First-principles data

Formula  Space group  Case  measured  Functional  Remark  Average volume per atom [Å^3/atom]
tetragonal PbCdSe2  P4mm  at 4 gigapascals  -  rev-vdW-DF2  -  24
B4 magnesium monosulfide  -  -  MgS (Fm-3m): volume 17.61 Å³/atom (diffraction)  MACE-MPA-0 (machine-learned potential)  -  23
chalcopyrite In0.5Ga0.5P  -  -1.5% biaxial strain parallel to (001)  -  PBEsol  -  22
rock-salt HfN  Fm-3m  -  volume 11.53 Å³/atom (diffraction)  PBE  -  12
orthorhombic VTi3O8  Immm  +0.5% axial strain in the [010] direction  -  CHGNet 0.3.0 (machine-learned potential)  -  11
tetragonal ordered Mg0.5Zn0.5O  P4/mmm  +1.5% axial strain in the [110] direction  -  PBEsol  -  10
rhombohedral ordered Au3Ga0.5Al0.5Cl6  R-3m  -  -  SevenNet-l3i5 (machine-learned potential)  doubtful: it relaxed to a cell whose proportions differ from the given one's by over 8%  27
monoclinic Mn2LiO3  C2/c  +3% biaxial strain parallel to (100)  -  r2SCAN+rVV10  not the ground state  10
rhombohedral ordered CdS0.25Se0.25Te0.5  R3m  +1.5% biaxial strain parallel to (0001)  -  PET-OMat-S+D3(BJ) (machine-learned potential)  -  31
cubic Ni2CdO4  Fd-3m  ferromagnetic  -  r2SCAN  -  11
trigonal BiCuSbCl  P3m1  at 1 gigapascals  -  LDA  -  28
hexagonal WTiN2  P-6m2  -  -  SevenNet-l3i5 (machine-learned potential)  doubtful: it relaxed to a cell whose proportions differ from the given one's by over 8%  10
sellaite (magnesium difluoride)  -  -  volume 10.88 Å³/atom (diffraction)  PBEsol  -  11
tetragonal PdPt2Fe  P4/mmm  -  -  EAM (force field)  -  14
tetragonal CaH2GeO4  I-42d  -  -  r2SCAN  -  10
trigonal ordered In0.375Ga0.5Al0.125Se  P3m1  +1% axial strain in the [1-100] direction  -  MACE-MPA-0+D3(BJ) (machine-learned potential)  -  27
Bi2RuFeO6  R3  +0.8% biaxial strain in the (0001) plane  -  PBE  -  13
monoclinic NbVO4  P21/c  ferromagnetic  -  PBE  -  11
orthorhombic ordered Ge0.5Sn0.5O2  Pmn21  -  -  rigid-ion Morse (force field)  -  11
rhombohedral Hf3Sc2C4P  R3m  -  -  PET-MAD-S 1.6 (machine-learned potential)  -  14
Sn3SeTe2  P-3m1  -  -  PET-OMAD-S (machine-learned potential)  -  29
trigonal ordered AlTe0.5Se0.25S0.25  P3m1  +1.5% biaxial strain parallel to (0001)  -  PBE+D3(BJ)  -  27
rhombohedral MoCrN2  R-3m  -  -  PBE  not the ground state  10
tetragonal Al2CoCu  I4/mmm  -  -  MS2  -  12